Q: What does HSE06+D3 give for C₄H₁₂I₄N₂ in P1̄, no. 2?
A: The longest distance from H to its first shell of neighbours is 1.091 Å.

Q: What does rigid-ion Morse (force field) give for SrCa4O5 in C2/m (remark: without LO-TO splitting)?
A: The highest zone-center phonon frequency is 531 cm⁻¹.

Q: What does PET-OMAD-S (machine-learned potential) give for ZnInPTe in R3m, no. 160?
A: The lowest optical phonon at the zone centre (negative if imaginary) is 44.01 cm⁻¹.

Q: What does r2SCAN give for the Ni-Ag-Cu-Ga compound Ni₃AgCuGa₃ in Pmm2, no. 25 (-0.75% biaxial strain in the (100) plane)?
A: The density of states within about 0.2 eV of the Fermi level is 0.459 states/eV per atom, the energy relative to the unstrained cell is 0.879 meV/atom and the mean in-plane stress, positive in tension is -1.495 GPa.

Q: What does revTPSS give for Cd2Zn3Te5 in I-4m2?
A: The formation energy is -0.35 eV per atom.

Task: estimate the MACE-MPA-0 (machine-learned potential) result for the Co-Pd-Fe compound Co₄PdFe in Pmm2, no. 25.
Answer: bulk modulus 168 GPa

Task: estimate the r2SCAN result for the silver hafnium nitride AgHf₂N₃ in P3̄m1, no. 164 (on the lattice of NaHf2N3).
Answer: hole mass (harmonic mean over directions) 1.022 m_e, elastic constant C11 411.4 GPa, elastic constant C12 164.4 GPa, elastic constant C13 106.5 GPa and elastic constant C33 234.4 GPa

Q: What does vdW-DF-cx give for the Mn-In compound MnIn₁₂ in Im3̄, no. 204 (at 2 GPa)?
A: The density of states within about 0.4 eV of the Fermi level is 0.510 states/eV per atom, the spin polarisation near the Fermi level is -18.81 % and the largest spin moment on one atom is 3.568 μB.

Q: What does PBEsol+DMFT give for Fe3Mn in P2/m?
A: The largest lasting moment of a d shell in the paramagnet is 1.832 μB and the largest instantaneous moment of a d shell is 2.628 μB.

Q: What does MACE-MPA-0 (machine-learned potential) give for the potassium tantalum ruthenium oxide K₂TaRuO₆ in Fm3̄m, no. 225 (remark: not the ground state)?
A: The longitudinal speed of sound in a polycrystal is 6.844 km/s, the transverse speed of sound in a polycrystal is 3.781 km/s and the elastic Debye temperature is 538.1 K.

Task: estimate the PBEsol+DMFT result for the Fe-Pt-Pd-Ni compound FePtPd₃Ni₃ in Pmm2, no. 25.
Answer: largest lasting moment of a d shell in the paramagnet 2.885 μB and largest instantaneous moment of a d shell 3.017 μB

Task: estimate the r2SCAN result for the potassium sodium uranium bromide K₂NaUBr₆ in Fm3̄m, no. 225.
Answer: mean electron effective mass 0.42 electron masses

Q: What does HSEsol give for YCr2AlO6 in R3 (R3 order with 50% unlike pairs) (remark: not the ground state; doubtful: it includes the strain energy of another functional's geometry)?
A: The energy relative to the R3 order with 100% unlike pairs is -12.03 meV/atom.

Q: What does r2SCAN give for the Pd-Au-Bi compound Pd₂AuBi₄ in R3̄m, no. 166 (at 2 GPa)?
A: The volume is 24.6 Å³ per atom.

As measured, unstrained BN (cubic, F-43m) has a band gap of 6.0 eV (uncertainty 0.5 eV, X-ray emission spectra).
Q: What does optB88-vdW give for boron nitride in F4̄3m, no. 216 (+3.6% shear strain between [110] and [001])?
A: The calculated band gap is 4.62 eV.

Task: estimate the CHGNet 0.3.0 (machine-learned potential) result for AlB2-type hafnium diboride in P6/mmm, no. 191 (+1% uniaxial strain along [0001]).
Answer: lowest optical phonon at the zone centre (negative if imaginary) 230.4 cm⁻¹

As measured, unstrained MgTe (P63mc) has a volume of 32.42 Å³/atom (diffraction).
Q: What does r2SCAN give for wurtzite magnesium telluride in P6₃mc, no. 186 (-1.5% uniaxial strain along [11-20])?
A: The volume is 33.5 Å³ per atom.

Task: estimate the PET-MAD-S 1.6 (machine-learned potential) result for the yttrium gallium tin nitride Y₂Ga₂Sn₂N in I4/mmm, no. 139.
Answer: elastic constant C44 16.74 GPa, Poisson's ratio (Hill average) 0.287, longitudinal speed of sound in a polycrystal 3.997 km/s, transverse speed of sound in a polycrystal 2.183 km/s and elastic Debye temperature 262.3 K

Q: What does HSE06 give for Zr₄NiPdGe₂Si₂ in Cm, no. 8?
A: The calculated band gap is 0.00 eV.

Q: What does r2SCAN0 give for BeZn₃TeS₃ in R3m, no. 160 (Cm order with 50% unlike pairs)?
A: The onset of strong absorption (10 per μm) is 5.029 eV, the reflectance at 589 nm is 16.14 %, the refractive index at 589 nm is 2.343, the extinction coefficient at 589 nm is 0.000, the refractive index at 193 nm is 3.394 and the extinction coefficient at 193 nm is 1.006.

Q: What does r2SCAN give for the Cr-Pd-Zn compound CrPd₂Zn₆ in C2/m, no. 12 (on the lattice of CrPd2Au6)?
A: The net magnetic moment is 0.47 μB per atom.

Q: What does HSE06 give for the Hf-Au-Ag compound HfAuAg₄ in F4̄3m, no. 216?
A: The density of states within about 0.2 eV of the Fermi level is 0.413 states/eV per atom.

Q: What does MACE-MPA-0+D3(BJ) (machine-learned potential) give for the calcium zinc oxide CaZn₂O₃ in P3m1, no. 156?
A: The elastic constant C11 is 142.5 GPa, the elastic constant C12 is 90.92 GPa, the elastic constant C13 is 72.08 GPa, the elastic constant C33 is 175.8 GPa and the elastic constant C44 is -7.37 GPa.

Q: What does PBEsol+U give for the lanthanum thallium sulfide LaTlS₂ in R3̄m, no. 166?
A: The hole mass (harmonic mean over directions) is 0.394 m_e.

Task: estimate the optB88-vdW result for ZrSeTe in P3m1, no. 156.
Answer: calculated band gap 0.00 eV

Q: What does PET-OMat-S (machine-learned potential) give for ordered Cd₀.₅Zn₀.₅Te in R3m, no. 160 (-3% biaxial strain in the (0001) plane)?
A: The energy relative to the unstrained cell is 14.41 meV/atom and the mean in-plane stress, positive in tension is -2.407 GPa.

Task: estimate the r2SCAN result for MgTlAlTe4 in I-4.
Answer: formation energy -0.55 eV per atom

Q: What does PET-OMat-S (machine-learned potential) give for Mg6MnO8 in Fm-3m?
A: The longitudinal speed of sound in a polycrystal is 8.636 km/s, the transverse speed of sound in a polycrystal is 5.253 km/s and the elastic Debye temperature is 797.7 K.

Task: estimate the r2SCAN result for Zr4NiGa in P4/mcc.
Answer: volume 19.4 Å³ per atom

Q: What does SevenNet-l3i5+D3(BJ) (machine-learned potential) give for Cu2ZnGeS2Te2 in C2 (+1.2% biaxial strain in the (001) plane)?
A: The volume is 22.5 Å³ per atom.

Q: What does HSE06 give for SrYMg4Pt2 in Amm2 (+2% uniaxial strain along [100])?
A: The calculated band gap is 0.00 eV.

Q: What does SevenNet-0 (machine-learned potential) give for the Cr-Sn compound Cr₃Sn in Pm3̄n, no. 223?
A: The bulk modulus is 223 GPa.